First-principles data

At the r²SCAN with HSE06 band edges level, a missing S atom in monoclinic RuPS (space group P21/c, monoclinic) shows an E_ZPL (hole capture, initial charge 0) of 0.69 eV, an E_rel (h⁺ capture at q = 0) of 0.13 eV, an average phonon energy ⟨ħω⟩ for hole trapping at a defect of charge 0 of 37 meV, a lower limit on the Huang–Rhys factor for hole capture by a center of charge 0 of 3.6, a crossing-point barrier for nonradiative multiphonon hole capture by the center in charge state 0 of 0.59 eV and a peak emission energy Eem for hole capture at charge 0 (if radiative) of 0.56 eV.
At the HSE06 hybrid DFT level, a missing F atom in monoclinic MgAu2F8 (space group P21/c, monoclinic) (Wyckoff 4e, x = 0.43, y = 0.7, z = 0.28) shows a (0/+1) level relative to the valence band maximum of 1.28 eV, a (0/+1) level's depth below the conduction band minimum of 2.90 eV, a (−1/0) level relative to the valence band maximum of 4.06 eV and a (−1/0) level's depth below the conduction band minimum of 0.12 eV.
According to HSE06 hybrid DFT, a (11-1)-oriented surface of monoclinic Cu2CdGeTe2Se2 (space group C2, monoclinic) (CuTe termination above CuSe, from the bulk band edges) has an electron affinity χ of 4.86 eV.
At the r²SCAN with HSE06 band edges level, a Li dopant on a Mg site in orthorhombic Mg2InSbN4 (space group Pmn21, orthorhombic) (remark: further charges may be stable) shows a photoluminescence linewidth at 300 K for recombination of a conduction-band electron with the defect in charge state 0 of 0.44 eV.
At the r²SCAN+rVV10 with HSE06 band edges level, interstitial H in Mg2TeSe (space group I-42d) (in the growth that favours it most) shows a formation energy in the +1 charge state with the Fermi level at the valence band maximum of 0.59 eV and a formation energy in the -1 charge state with the Fermi level at the valence band maximum of 3.60 eV.
At the r²SCAN with HSE06 band edges level, F on S's site in Cu2GaAlSe2S2 (space group C2) (in the growth that favours it most) shows a formation energy in the +1 charge state with the Fermi level at the valence band maximum of 1.01 eV and a formation energy in the -1 charge state with the Fermi level at the valence band maximum of 3.53 eV.
According to r²SCAN with HSE06 band edges, a missing In atom in orthorhombic ordered In0.5Al0.5N (space group Pmc21, orthorhombic) has an E_ZPL (hole capture, initial charge -1) of 1.44 eV, an E_rel (h⁺ capture at q = -1) of 0.35 eV, an average phonon energy ⟨ħω⟩ for hole trapping at a defect of charge -1 of 57 meV, a lower limit on the Huang–Rhys factor for hole capture by a center of charge -1 of 6.1, a crossing-point barrier for nonradiative multiphonon hole capture by the center in charge state -1 of 0.87 eV and a peak emission energy Eem for hole capture at charge -1 (if radiative) of 1.10 eV.
According to r²SCAN+rVV10, a random alloy of In0.5La0.5Te (space group Fm-3m) has an energy of mixing of -59.2 meV per atom, a mixing enthalpy interaction parameter of -0.474 eV per shared site, a mass per unit volume of 5.87 g cm⁻³ and a volume in excess of the Vegard's law prediction of 13.7 %.
According to r2SCAN meta-GGA, a (0001)-oriented surface of hexagonal SrHgSn (space group P63mc, hexagonal) (half a plane of Sr termination above Hg) has an electron work function of 1.86 eV.
According to HSE06 hybrid DFT, a Zn dopant on a Ga site in wurtzite gallium arsenide (space group P63mc, hexagonal) has a (−1/0) level relative to the valence band maximum of 0.04 eV and a (−1/0) level's depth below the conduction band minimum of 1.31 eV. Experiment gives GaAs (F-43m) a defect level above the valence band of 0.031 eV (for Zn, shallow acceptor). Experiment gives GaAs (zincblende, F-43m) a defect level above the valence band of 0.031 eV (for Zn, acceptor).
According to r2SCAN meta-GGA, a (201)-oriented surface of tetragonal TlPrMo2O8 (space group P4/nnc, tetragonal) (O (out of Mo2O2) termination above O, half a plane of Mo2O2, O, TlPrO2, O, O, Mo2O (out of Mo2O2) and O, from the bulk band edges) (remark: 4f levels left out) has a valence band maximum below the vacuum level of 7.79 eV.
According to r²SCAN+U, a (001)-oriented surface of tetragonal Ba2MnTaO6 (space group I4/mmm, tetragonal) (O termination above 2 Ba, from the bulk band edges) has a valence band maximum below the vacuum level of 3.17 eV.
According to r2SCAN meta-GGA, a (100)-oriented surface of tetragonal SrPd2GaAl (space group P4/nmm, tetragonal) (SrPd2GaAl termination above SrPd2GaAl) has a perpendicular relaxation of the outermost strontium atoms away from the slab's central plane of 0.00 Å, a perpendicular relaxation of the outermost gallium atoms away from the slab's central plane of -0.03 Å and a perpendicular relaxation of the outermost aluminum atoms away from the slab's central plane of 0.02 Å.
At the r2SCAN meta-GGA level, orthorhombic Zr5Pd9P7 (space group Amm2, orthorhombic) shows an average volume per atom of 15.7 Å³ per atom. When it is measured, the volume is 15.57 Å³/atom (diffraction).
At the r²SCAN+rVV10 level, the (10-1) surface of Ba2GeTe2S2 (space group P21/m) (ending in Ba over Te and 2 S) shows a γ_surf of 0.33 J/m2.
According to HSE06 hybrid DFT, a missing O atom in orthorhombic AgNb3O8 (space group Ibam, orthorhombic) (8j site at (0.11, 0.57, 0)) (remark: further charges may be stable) has a (0/+2) level relative to the valence band maximum of 2.30 eV and a (0/+2) level's depth below the conduction band minimum of 0.74 eV.